crystal; symmetry; theory; remark; result; expt.
thulium oxysulfide; P-3m1; PBE; 4f levels left out; calculated band gap 3.09 eV; -
Gd3CdN; Pm-3m; r2SCAN; -; magnetic moment 0.00 μB per atom; -
ZnVSiO4; Imma; r2SCAN; -; "density 5.05 g/cm³; energy above competing phases 108 meV/atom; cohesive energy 5.55 eV/atom"; -
RuRh4Ga5; P4/m; r2SCAN; -; energy to give off solid Ga 1.02 eV per atom; -
Co3ZrTa2Te4; P3m1; r2SCAN+rVV10; -; "largest atomic moment 1.04 μB; magnetisation 0.00 T; lead of parallel spins over the best other order -12 meV per magnetic atom"; -
Sr2BC2N2(CN); P-1; r2SCAN; -; volume 15.3 Å³ per atom; -
rubidium tetrachloroferrate(III); Pnma; r2SCAN+U+rVV10; -; volume 29.7 Å³ per atom; volume 31.08 Å³/atom (293 K, diffraction)
Rb2PdH4; P42/mnm; HSE06; -; calculated least direct gap 4.34 eV; -
NaCu3O4; P4/mmm; r2SCAN; -; volume 12.1 Å³ per atom; -
Li3NbSiN4; I-4; a learned potential, on a structure that the potential relaxed and DFT didn't; -; "volume by a learned potential, on a structure that it relaxed and DFT didn't 11.12 Å³ per atom; formation energy by a learned potential, on a structure that it relaxed and DFT didn't -0.883 eV per atom; energy above rivals by a learned potential, on a structure that it relaxed and DFT didn't 173 meV per atom"; -
Mn4CoIrGa2; Pmn21; r2SCAN; -; calculated band gap 0.00 eV; -
Lu3Hf4Nb3O20; P-1; r2SCANh; -; volume 11.5 Å³ per atom; -
FeV2O6; C2/m; r2SCAN+U; -; calculated band gap 1.41 eV; -
ZrAs2O7; R-3; PBE; -; calculated band gap 3.59 eV; -
sodium lutetium tungstate; P2; r2SCAN; -; magnetic moment 0.00 μB per atom; -
Nd2Fe14Co3C3; R-3m; r2SCAN; 4f moments left out; "largest atomic moment 3.03 μB; magnetisation 1.73 T; size of the spin polarisation at Fermi level 38 %; lead of parallel spins over the best other order 123 meV per magnetic atom"; -
Th2PaO6; P-3m1; r2SCAN; -; formation energy -4.06 eV per atom; -
CrTaCl7; P42/mmc; r2SCAN+rVV10; -; "largest atomic moment 3.09 μB; magnetisation 0.19 T; size of the spin polarisation at Fermi level 100 %; lead of parallel spins over the best other order 38 meV per magnetic atom"; -
YAlTeO6; P312; r2SCAN; -; "density 5.28 g/cm³; cohesive energy 5.60 eV/atom"; -
ScBO3; R-3c; PBE; -; "density 4.42 g/cm³; energy above competing phases 837 meV/atom; cohesive energy 6.12 eV/atom"; ScBO3 (calcite type, R-3c): density 3.45 g/cm³
PaSi3; Pm-3m; r2SCAN; -; bulk modulus 124 GPa; -
Mo4PtB4; P-4m2; PBE; -; bulk modulus 294 GPa; -
CaMnTc2O6; P42/nmc; r2SCAN+U; -; "largest atomic moment 4.13 μB; magnetisation 0.00 T; lead of parallel spins over the best other order -181 meV per magnetic atom"; -
LiCo2Sb6; R-3; r2SCAN; -; formation energy -0.12 eV per atom; -
gallium phosphate; I-4; r2SCAN0; -; formation energy -2.39 eV per atom; GaPO4 (trigonal, P3121): formation enthalpy -1413 kJ/mol
Ac2SnSe3; P-4m2; HSE06; -; formation energy -1.78 eV per atom; -
potassium ferrite; P3121; HSE06; -; formation energy -1.74 eV per atom; KFeO2 (Pbca): formation enthalpy -691 kJ/mol, or -1.79 eV/atom (298 K, thermochemical tables)
Zr4NiPt; I422; r2SCAN; -; bulk modulus 136 GPa; -
Tl2HfI6; Fm-3m; PBE; -; volume 43.1 Å³ per atom; -
K2NaCrO4; I-4; r2SCAN+U; -; density 2.76 g/cm³; -
CoCrO(PO4); Imma; r2SCAN+U; -; magnetic moment 0.00 μB per atom; -
LiNdO2; R-3m; HSE06; 4f levels left out; calculated least direct gap 5.79 eV; -